B20 MnSi, -2.25% biaxial strain in the (001) plane by DFT (LDA) → calculated energy gap 0.00 eV [expt.: unstrained MnSi (P213): band gap 0 eV (a metal, no gap)]
Ta2AsP (space group Imm2), -3% biaxial strain in the (001) plane by vdW-DF-C09 → DOS within ~0.2 eV of E_F 0.131 states/eV per atom, strain energy 34.83 meV atom⁻¹, average of the two in-plane principal stresses (tension taken as positive) -11.48 GPa
HfSi5N8 (space group R-3m), on the lattice of GeSi5N8 by DFT (PBEsol) → ⟨d_NN⟩ 1.799 Å, average of the 6 shortest interatomic distances from the Hf site 2.038 Å
SnSc2Se2Te2, ultrathin sheet by DFT (r2SCAN) (remark: doubtful) → conduction band minimum below the vacuum level 5.06 eV
Li2AuSn (space group F-43m), at 5 GPa by DFT (PBE) → lowest q = 0 optical phonon frequency ν_opt (minus sign if imaginary) 128.7 cm-1
ZrWSe2Te2 (space group P2/m) by DFT (PBEsol) → average volume per atom 23.8 Å³ per atom
Sr2GeTiO6 (space group P-3m1) by HSE03 → calculated minimum direct band gap 3.904 eV
cadmoselite (CdSe), +1% uniaxial strain along [0001] by DFT (PBE) → average volume per atom 30.0 Å³ per atom [expt.: unstrained CdSe (P63mc): volume 28.05 Å³/atom (diffraction)]
MoB2 (space group P63/mmc), +1.5% uniaxial strain along [1-100] by DFT (PBEsol) → average volume per atom 9.1 Å³ per atom [expt.: unstrained MoB2 (P6/mmm): volume 8.14 Å³/atom (diffraction)]
FeCoB2 (space group Pmn21), +2% biaxial strain in the (001) plane by DFT (PBEsol) → cell length a 3.047 Å, lattice parameter b 5.346 Å, lattice parameter c 3.871 Å, density 7.183 g/cm3, ⟨d_NN⟩ 1.957 Å, shortest B nearest-neighbour distance 1.829 Å
B2 YZn (space group Pm-3m) by DFT (PBE) → DOS within ~0.2 eV of E_F 1.151 states/eV per atom, mean carrier speed at the Fermi energy 2.995 10⁵ m/s, G_Hill 32.31 GPa, Hill-averaged Young's modulus 82.08 GPa, C11 88.83 GPa, C12 44.89 GPa [expt.: C11 99.7 GPa (single crystal, single-crystal measurement), C12 46.5 GPa (single crystal, single-crystal measurement)]
TaVC2 (space group P3m1) by DFT (r2SCAN) (remark: doubtful) → ΔH_f -0.16 eV/atom